Calculated properties

Q: What does DFT (PBEsol) give for a 2D sheet of Mo1 Te2 (under an in-plane biaxial strain of +1%) (remark: without LO-TO splitting)?
A: The highest Γ-point phonon frequency is 295 1/cm.

Task: estimate the DFT (PBEsol) result for As1 In6 P4 Sb1 (Pm, monoclinic).
Answer: enthalpy of formation -0.15 eV atom⁻¹

Q: What does DFT (PBEsol) give for Mg1 O3 Zn2 (P3m1, trigonal) (biaxial ε∥ = -2.4%, (0001) plane)?
A: The out-of-plane strain ε⊥ for the (0001) orientation is 2.443 %.

Task: estimate the DFT (PBE) result for Hf1 Mn1 W1 (Imma, orthorhombic).
Answer: D_calc 14.13 g/cm3, ⟨dNN⟩ 2.703 Å, length of lattice vector a 5.227 Å, cell length b 5.247 Å, lattice constant c 7.153 Å and Mn-site bond length averaged over the 6 nearest neighbours 2.587 Å

Task: estimate the PW91 result for a sheet of MoVS4 (+1.6% uniaxial strain in its plane, at right angles to a shortest lattice vector).
Answer: DOS near EF (about ±0.2 eV) 0.520 states/eV per atom

Task: estimate the optB88-vdW result for Ge1 O7 Sn1 Y2 (Cm, monoclinic) (ε_biax = -2.25% in the (010) plane, all other strains zero) (remark: doubtful: it includes the strain energy of another functional's geometry).
Answer: E_strain 8.833 meV atom⁻¹

Q: What does MS2 give for a 2D sheet of Re1 S4 W1 (under an in-plane biaxial strain of +1%)?
A: The work function φ is 4.42 eV.

Q: What does SevenNet-l3i5 (machine-learned potential) give for chalcopyrite CuGaSe2?
A: The cell volume per atom is 22.6 Å^3/atom.
As measured, CuGaSe2 (I-42d) has a volume of 21.76 Å³/atom (293 K, diffraction).

Task: estimate the rev-vdW-DF2 result for Ba1 O1 (P4/nmm, tetragonal) (at the lattice parameters of PbO).
Answer: minimum optical phonon frequency ω_min at the Γ point (imaginary modes negative) 116.4 1/cm

Task: estimate the PET-OMat-S (machine-learned potential) result for Br6 Cs2 Pb1 Zn1 (Pmm2, orthorhombic) (at a pressure of 2 GPa).
Answer: cell volume per atom 35.2 Å^3/atom

Q: What does HSE06@PBE give for Ga1 In3 Se4 (P3m1, trigonal) (uniaxial [1-100] strain of +1.5%)?
A: The calculated direct gap Eg,dir is 0.837 eV.

Task: estimate the revPBE+D3(BJ) result for Ga1 In1 N2 (P3m1, trigonal).
Answer: electron effective mass 0.06 m0

Q: What does r2SCAN meta-GGA give for a 2D sheet of H2 O2 Zn1?
A: The calculated direct gap Eg,dir is 2.904 eV.

Task: estimate the DFT (PBEsol) result for TiW (P21/m) (+0.5% biaxial strain in the (001) plane).
Answer: maximum first-shell W–neighbour separation r_max 3.248 Å and out-of-plane strain ε⊥ for the (001) orientation -0.578 %

Task: estimate the DFT (PBE) result for In1 N2 Y1 (P3m1, trigonal) (remark: doubtful: it includes the strain energy of another functional's geometry).
Answer: enthalpy of formation -0.70 eV atom⁻¹

Task: estimate the PBE+D3(BJ) result for S3 Se1 Sn1 V1 (P3m1, trigonal).
Answer: enthalpy of formation -0.62 eV atom⁻¹

Q: What does PET-MAD-S 1.6 (machine-learned potential) give for N3 Nb1 Ti2 (P-3m1, trigonal)?
A: The cell volume per atom is 9.9 Å^3/atom.

Task: estimate the r2SCAN meta-GGA result for B1 Ge2 Ta1 (R3m, rhombohedral).
Answer: DOS near EF (about ±0.2 eV) 0.275 states/eV per atom and mean magnitude of the group velocity on the Fermi surface 8.026 10⁵ m/s

Task: estimate the r2SCAN meta-GGA result for L12 AuPd3.
Answer: DOS near EF (about ±0.2 eV) 1.158 states/eV per atom and mean magnitude of the group velocity on the Fermi surface 3.079 10⁵ m/s

Q: What does PW91 give for Ag1 Au2 N1 (P4/mmm, tetragonal)?
A: The minimum optical phonon frequency ω_min at the Γ point (imaginary modes negative) is -32.07 1/cm.

Task: estimate the PW91 result for Hf1 N2 Zr1 (R-3m, rhombohedral) (ε_biax = -2.25% in the (0001) plane, all other strains zero).
Answer: calculated band gap Eg 0.00 eV

Q: What does r2SCAN meta-GGA give for Ir1 Ni6 Pt1 Si8 (Pm, monoclinic) (biaxial ε∥ = +2.4%, (001) plane)?
A: The DOS near EF (about ±0.4 eV) is 0.262 states/eV per atom.

Q: What does PBE+D3(BJ) give for Ni1 O4 Pt1 (C2/m, monoclinic)?
A: The length of lattice vector a is 8.895 Å, the cell length b is 2.997 Å, the lattice constant c is 5.168 Å, the D_calc is 7.843 g/cm3, the ⟨dNN⟩ is 1.927 Å and the cell angle beta (conventional cell) is 102.4 deg.

Task: estimate the rev-vdW-DF2 result for Mo3 Se1 Te7 W1 (P3m1, trigonal).
Answer: length of lattice vector a 3.505 Å, lattice constant c 27.89 Å, D_calc 8.080 g/cm3 and ⟨dNN⟩ 2.703 Å

Task: estimate the MACE-MPA-0 (machine-learned potential) result for Hf1 S4 Sn1 (Imma, orthorhombic).
Answer: minimum optical phonon frequency ω_min at the Γ point (imaginary modes negative) 48.03 1/cm

Task: estimate the DFT (PBEsol) result for orthorhombic tridymite (SiO2) (C2221, orthorhombic) (uniaxial [010] strain of +3%).
Answer: cell volume per atom 15.7 Å^3/atom
Experimentally, unstrained SiO2 (C2221) has a volume of 15.08 Å³/atom (diffraction).

Q: What does RPBE give for Ti (Fm-3m, cubic)?
A: The incompressibility is 101 GPa.
In experiments on Ti (P63/mmc), the bulk modulus is 107.7 GPa (293 K).

Task: estimate the DFT (PBEsol) result for Au1 Cu1 Sn8 (C222, orthorhombic).
Answer: length of lattice vector a 6.437 Å, cell length b 11.61 Å, lattice constant c 6.452 Å, D_calc 8.337 g/cm3 and ⟨dNN⟩ 2.772 Å

Task: estimate the GFN1-xTB (tight binding) result for Ge1 Sn7 (P-43m, cubic) (biaxial ε∥ = +0.75%, (110) plane).
Answer: cell volume per atom 32.9 Å^3/atom

Task: estimate the PBEsol+D3(BJ) result for Al1 Ga6 In1 N8 (Cm, monoclinic).
Answer: electron effective mass 0.17 m0

Task: estimate the MACE-MPA-0 (machine-learned potential) result for Mo1 O6 W1 (P21/m, monoclinic) (uniaxial [001] strain of +1.5%).
Answer: cell volume per atom 14.7 Å^3/atom

Task: estimate the DFT (PBEsol) result for VOF (P21/c) (+1% uniaxial strain along [001], other dimensions held).
Answer: DOS near EF (about ±0.4 eV) 0.377 states/eV per atom, spin polarisation of the electronic states near the Fermi level 99.64 %, maximum local spin moment 1.909 Bohr magnetons, E_strain 0.854 meV atom⁻¹ and axial stress under uniaxial loading (tensile positive) 3.339 GPa